First-principles data

With HSE06 hybrid DFT, we obtain for Al$_2$CuRu (#225) (remark: without LO-TO splitting) a top optical phonon of 323 cm-1.
With r2SCAN meta-GGA, we obtain for Ag$_2$Ga$_3$LiO$_6$ (#12) (remark: without LO-TO splitting) a top optical phonon of 690 cm-1.
With GGA-PBEsol, we obtain for BeSe$_4$TeZn$_4$ (#8) (remark: without LO-TO splitting) a top optical phonon of 472 cm-1.
Calculations on BaLaTe2 (R-3m) (+2% biaxial strain in the (0001) plane, other dimensions held) with HSE06 hybrid DFT (remark: without LO-TO splitting) yield a top optical phonon of 128 cm-1.
With r2SCAN meta-GGA, we obtain for ordered LiTaSe$_{0.5}$S$_{1.5}$ (#156) (+1.5% uniaxial deformation along [1-100]) (remark: without LO-TO splitting) a top optical phonon of 449 cm-1.
With GGA-PBEsol, we obtain for ordered Hg$_{0.4}$Cd$_{0.6}$S$_{0.6}$Te$_{0.4}$ (#160) (remark: without LO-TO splitting) a top optical phonon of 281 cm-1.
With GGA-PBEsol, we obtain for AlB$_5$N$_6$ (#156) (+1.5% isotropic strain within the (0001) plane) (remark: without LO-TO splitting) a top optical phonon of 1237 cm-1.
Calculations on D03 Fe$_3$Ga (#225) with HSE12s (remark: doubtful: the run may have ended in a false, metastable or unconverged electronic or spin state; without LO-TO splitting) yield a top optical phonon of 246 cm-1.
Calculations on AgCa$_2$GaTe$_4$ (#121) with r2SCAN meta-GGA (remark: without LO-TO splitting) yield a top optical phonon of 208 cm-1.
Calculations on BaO$_3$Ti (#148) (lattice fixed to that of BaZrO$_3$) with GGA-PBEsol (remark: without LO-TO splitting) yield a top optical phonon of 644 cm-1. In the lab, unstrained BaO3Ti (P4mm) shows a highest zone-centre phonon of 519 cm⁻¹ (polycrystal, Raman).
With HSE06 hybrid DFT, we obtain for ordered Cs$_{0.5}$K$_{0.5}$HI$_2$ (#97) (under an applied pressure of 1.5 GPa) (remark: without LO-TO splitting) a top optical phonon of 739 cm-1.
Calculations on CdPbSe$_4$Sn$_2$ (#10) (+0.75% uniaxial deformation along [100]) with PET-MAD-S 1.6 (machine-learned potential) (remark: without LO-TO splitting) yield a top optical phonon of 147 cm-1.
With r2SCAN meta-GGA, we obtain for TaVNbRu (P4mm) (remark: without LO-TO splitting) a top optical phonon of 281 cm-1.
With GGA-PBEsol, we obtain for AuKTe$_2$ (#127) (lattice fixed to that of KAuSe$_2$) (remark: without LO-TO splitting) a top optical phonon of 199 cm-1.
With optB88-vdW, we obtain for La2ZnSi (Fm-3m) (remark: without LO-TO splitting) a top optical phonon of 202 cm-1.
With EAM (force field), we obtain for MgZrCuAg (F-43m) (remark: without LO-TO splitting) a top optical phonon of 288 cm-1.
Calculations on Cu$_2$Ti (#129) with GGA-PBEsol (remark: without LO-TO splitting) yield a top optical phonon of 318 cm-1.
With r2SCAN meta-GGA, we obtain for F$_6$OsPb (#148) (remark: doubtful: the run may have ended in a false, metastable or unconverged electronic or spin state; without LO-TO splitting) a top optical phonon of 617 cm-1.
With r2SCAN meta-GGA, we obtain for AgCNS (#160) (remark: without LO-TO splitting) a top optical phonon of 2204 cm-1. Measurements on AgCNS (C2/c) find a highest zone-centre phonon of 2150 cm⁻¹ (powder, Raman).
Calculations on CaCu2Se2 (P-3m1) with vdW-DF-C09 (remark: without LO-TO splitting) yield a top optical phonon of 223 cm-1.
Calculations on Hg2AlBiO6 (R3) (on the lattice of Cd2AlBiO6) with MACE-MPA-0 (machine-learned potential) (remark: without LO-TO splitting) yield a top optical phonon of 594 cm-1.
Calculations on Hf$_2$S$_2$Se$_4$Ti (#156) ((0001)-plane biaxial strain: -4.5%, cell clamped out of plane) with rVV10 (remark: without LO-TO splitting) yield a top optical phonon of 337 cm-1.
Calculations on rock salt NY (#225) (+3% uniaxial deformation along [001]) with PET-OMAD-S (machine-learned potential) (remark: without LO-TO splitting) yield a top optical phonon of 260 cm-1.
Calculations on Ag2Ga2STe3 (C2) (at 1.5 GPa) with PET-MAD-S 1.6 (machine-learned potential) (remark: without LO-TO splitting) yield a top optical phonon of 319 cm-1.